{"compound": "indium nitride", "method": "PBEsol", "lattice parameter along the a axis [angstrom]": 3.541, "c-axis length [angstrom]": 5.721, "ρ [g/cm3]": 6.889, "mean NN distance [angstrom]": 2.159, "shortest center-to-vertex distance in the In coordination polyhedron [angstrom]": 2.159, "longest In bond length in the first coordination shell [angstrom]": 2.167, "measured": "a = 3.54, c = 5.74 Å (wurtzite), density 6.81 g/cm³ (wurtzite, 300 K)"}
{"compound": "chalcopyrite NaPN₂", "space_group": "I-42d, #122", "system": "+3% biaxial strain in the (001) plane", "method": "PBEsol", "lattice parameter along the a axis [angstrom]": 5.123, "c-axis length [angstrom]": 6.779, "ρ [g/cm3]": 3.060, "mean NN distance [angstrom]": 1.861, "shortest center-to-vertex distance in the P coordination polyhedron [angstrom]": 1.657, "longest P bond length in the first coordination shell [angstrom]": 1.657, "measured": "unstrained NaPN2 (I-42d): a = 4.972, c = 6.976 Å (quoted from Landskron et al.)"}